Computed values

Crystal, Space group, Theory, Average volume per atom [Å3/atom], observed
C12H16CdN2O10, P-1, r²SCAN+rVV10, 9, "volume = 9.41 Å³/atom (296 K, diffraction)"